DFT results

We ran revPBE on WNb2CrN4 (space group P-3m1) (remark: not the ground state) and found that its electronic DOS in a window of about ±0.2 eV centered on the Fermi energy is 0.362 states/eV per atom, its spin polarisation of the electronic states near the Fermi level is 4.60 % and its largest atomic spin magnetic moment is 1.162 μB. We ran DFT (LDA) on LaN (space group Fm-3m) (on the lattice of TmN) and found that its electronic DOS in a window of about ±0.2 eV centered on the Fermi energy is 0.371 states/eV per atom. We ran DFT-PBE on Li3Ag3NAs (space group P3m1) and found that its electronic DOS in a window of about ±0.2 eV centered on the Fermi energy is 0.127 states/eV per atom. We ran DFT-r2SCAN on Na (space group P63/mmc) and found that its electronic DOS in a window of about ±0.2 eV centered on the Fermi energy is 0.453 states/eV per atom. We ran PW91 on body-centered cubic vanadium metal (5 GPa) and found that its electronic DOS in a window of about ±0.2 eV centered on the Fermi energy is 1.745 states/eV per atom, its average electron speed at the Fermi level is 4.017 10⁵ m/s, its direction-averaged ω$_p$ is 8.342 eV and its (ρλ)_avg over directions is 3.384 10⁻¹⁶ Ω m². Experiment gives V (Im-3m) at ambient pressure a plasma energy of 4.92 eV (from infrared Drude fit, optical). We ran DFT (LDA) on HfWN2 (space group P-6m2) and found that its electronic DOS in a window of about ±0.2 eV centered on the Fermi energy is 0.181 states/eV per atom and its average electron speed at the Fermi level is 2.850 10⁵ m/s. When BaCaRuO4 (space group I4mm) (-1% biaxial strain in the (001) plane) is calculated with AM05, the electronic DOS in a window of about ±0.2 eV centered on the Fermi energy is 0.476 states/eV per atom. When Sr2TiIrO6 (space group P4/mmm) is calculated with DFT (LDA), the electronic DOS in a window of about ±0.2 eV centered on the Fermi energy is 0.371 states/eV per atom, the G$_{Hill}$ is 104.2 GPa, the Young's modulus (Voigt–Reuss–Hill average) is 268.9 GPa, the elastic stiffness coefficient c$_{11}$ is 341.4 GPa, the elastic stiffness coefficient c$_{12}$ is 168.0 GPa and the elastic stiffness coefficient c$_{13}$ is 129.6 GPa. We ran rev-vdW-DF2 on PtGeSb$_2$Te$_5$ (space group P3m1) and found that its electronic DOS in a window of about ±0.2 eV centered on the Fermi energy is 0.633 states/eV per atom. We ran DFT-PBE on ScNb$_3$ (space group P2/m) and found that its electronic DOS in a window of about ±0.2 eV centered on the Fermi energy is 1.385 states/eV per atom. When ZrTaSi2 (space group Pmmm) is calculated with DFT-r2SCAN, the electronic DOS in a window of about ±0.2 eV centered on the Fermi energy is 0.482 states/eV per atom and the average electron speed at the Fermi level is 6.198 10⁵ m/s. We ran DFT-r2SCAN on Ni3Si5Bi (space group P3m1) and found that its electronic DOS in a window of about ±0.2 eV centered on the Fermi energy is 0.225 states/eV per atom. When MgSnSb2 (space group Ima2) is calculated with DFT-PBE, the electronic DOS in a window of about ±0.2 eV centered on the Fermi energy is 0.462 states/eV per atom. When δ′-niobium mononitride (space group P6$_3$/mmc) (15 GPa) is calculated with DFT-PBE, the electronic DOS in a window of about ±0.2 eV centered on the Fermi energy is 0.193 states/eV per atom, the average electron speed at the Fermi level is 4.807 10⁵ m/s, the direction-averaged ω$_p$ is 3.485 eV, the free-carrier plasma energy in the ab plane is 3.256 eV, the ħω_p,c is 3.901 eV and the (ρλ)_avg over directions is 20.85 10⁻¹⁶ Ω m². As measured, NbN (Fm-3m) has a plasma energy of 7.17 eV (film, 295 K, Drude-Lorentz fit to published optical spectra) and a plasma energy of 9.15 eV (film, Drude-Lorentz fit to a published dielectric function). We ran DFT-PBE on Sn$_4$PbGe$_3$ (space group Pm) (shear strain of +1.5% between the [010] and [001] directions) and found that its electronic DOS in a window of about ±0.2 eV centered on the Fermi energy is 0.105 states/eV per atom. When NbW$_3$Mo$_2$ (space group Amm2) (+1.5% uniaxial strain parallel to [010]) is calculated with rSCAN, the electronic DOS in a window of about ±0.2 eV centered on the Fermi energy is 0.418 states/eV per atom.